DFT results

tetragonal Zn4PS2Cl(101) slab in I-42m | r²SCAN | surface energy γ 0.5 J m-2
monoclinic Y2MgNiO6(112) slab in P2_1/c, spin-unpolarized | r²SCAN | ionization potential 6.3 eV
tetragonal TaPt4 in I4/m | r²SCAN | formation energy per atom -0.6 eV per atom
LaBi15W8O48 in P1 | r²SCAN+rVV10 | calculated VBM–CBM gap 2.4 eV
orthorhombic NdMg5Ni in Cmcm | r²SCAN | atomic volume 22 Å³ per atom; vs experimental value: volume 22.02 Å³/atom (293 K, diffraction)
orthorhombic Zr5Ge3Te(130) slab in Cmcm | r²SCAN | work function 3.9 eV
orthorhombic InSnS2Cl in Pnma | r²SCAN+rVV10 | bulk modulus K 29 GPa
chalcopyrite AgAlTe2(110) slab, slab: large | the study of adsorption in HSE06+D4 (starting from r²SCAN+rVV10's structures) | CO adsorption energy (HSE06+D4) -0.60 eV